First-principles data

Formula	Symmetry	System	Theory	Remark	Result	experiment
Pt3Sn2	P63/mmc	-	r²SCAN	-	mean atomic volume 19 Å³/atom	-
orthorhombic Sr$_{2}$PdGa	No. 38	-	r²SCAN+rVV10	-	bulk elastic modulus 36 GPa	-
orthorhombic CaPdSb	No. 62	-	r²SCAN	-	bulk elastic modulus 77 GPa	-
monoclinic Ti$_{3}$O$_{5}$	No. 12	-	r²SCAN+rVV10	-	shear modulus μ 83 GPa; elastic modulus 216 GPa	-
rhombohedral CdIn$_{4}$Sb$_{4}$Se	No. 160	-	HSE06+D3	-	calculated VBM–CBM gap 0.5 eV	-
monoclinic MgV$_{2}$O$_{6}$	No. 12	-	HSE06 (on a learned potential's structures, which DFT didn't relax again where its forces were small, with any size correction from that potential's own relaxations, and in HSE06's lattice)	here with no correction for the supercell's size	lowest barrier to long-range interstitial Cu migration with the HSE06 hybrid functional 0.54 eV	-
Zr2CuAs	P21/m	(11-2) surface	r²SCAN	-	WF 3.9 eV	-
monoclinic Zn$_{12}$W$_{11}$TeO$_{48}$	No. 5	-	r²SCANh	-	enthalpy of formation -2.1 eV per atom	-
beta-NaFeO2-type CdGeN$_{2}$	-	-	r²SCAN	-	shallow-donor binding energy in the hydrogenic effective-mass approximation 17.1 meV; effective donor Bohr radius a$_{D}$ 37.0 Å; static permittivity ε$_{s}$ in the screened Coulomb potential of a point charge 11.4	-
Bi3InO6	Cmc21	-	HSE06	-	calculated lowest direct bandgap 3.16 eV; calculated band gap including spin-orbit coupling 2.75 eV	-
perovskite SrTaO$_{2}$N	No. 140	-	HSE06	-	electron complexity factor (HSE06) 2.4; m$_{e}$* (HSE06, lightest direction) 0.23 m0; m$_{e}$* (HSE06, heaviest direction) 0.76 m0; minimum same-k energy spacing from the lowest conduction band to the next near the conduction band minimum in HSE06 0.02 eV; assured electron complexity factor (HSE06) 2.4; assured DOS mass m$_{d}$* for electrons from HSE06 0.78 m0	-
monoclinic AgAlTeS (010) surface	No. 9	-	r²SCAN	-	ionization energy 5.7 eV	-
rhombohedral Ag$_{2}$TiTeO$_{6}$	No. 146	-	HSE06	-	calculated VBM–CBM gap 2.5 eV	-
hexagonal Ti$_{3}$GeN$_{2}$	No. 194	-	r²SCAN, with faces that a learned potential relaxed and DFT didn't	-	formation energy of a 5 nm nanoparticle from MLIP-relaxed slabs (no DFT relaxation) -1.305 eV per atom	-
cubic ordered Hf$_{0.75}$Zr$_{0.25}$C (100) surface	No. 221	-	RPBE	-	N adsorption energy (RPBE) 0.06 eV	-
2Ha-TaSe$_{2}$	-	-	r²SCAN+rVV10	-	mass per unit volume 8.35 g/cm^3; energy relative to competing phases -72 meV/atom	density 8.66 g/cm³ (2H)
AlPO4	Cmcm	-	r²SCAN+rVV10	-	bulk elastic modulus 140 GPa	bulk modulus 118 GPa
tetragonal Cu$_{3}$GaSe$_{4}$	No. 121	-	r²SCAN	-	shear modulus μ 19 GPa; elastic modulus 52 GPa	-
orthorhombic Mg$_{6}$GaSn$_{2}$ (001) surface	No. 71	-	r²SCAN	-	WF 4.3 eV	-
Th2PdSi3	Fmmm	-	r²SCAN+rVV10	-	shear modulus μ 76 GPa; elastic modulus 192 GPa	-
triclinic IO$_{3}$	No. 2	-	r²SCAN+D4	-	shear modulus μ 20 GPa; elastic modulus 53 GPa	-
monoclinic Hf$_{2}$S	No. 12	-	r²SCAN	-	mass per unit volume 10.48 g/cm^3; energy relative to competing phases 209 meV/atom; E$_{coh}$ per atom 6.19 eV per atom; DOS at the Fermi level 0.41 per eV per atom	Hf2S (P63/mmc): density 11 g/cm³ (x-ray)
monoclinic Li$_{4}$Ni$_{3}$V$_{3}$Sb$_{2}$O$_{16}$	No. 12	-	r²SCAN+U	-	enthalpy of formation -2.0 eV per atom	-
monoclinic InGa$_{2}$AlO$_{6}$ (010) surface	No. 8	-	HSE06, as a correction to r²SCAN+rVV10	-	ionization potential from the HSE06 hybrid functional 8.52 eV; hybrid-functional (HSE06) electron affinity at the most stable facet 4.43 eV	-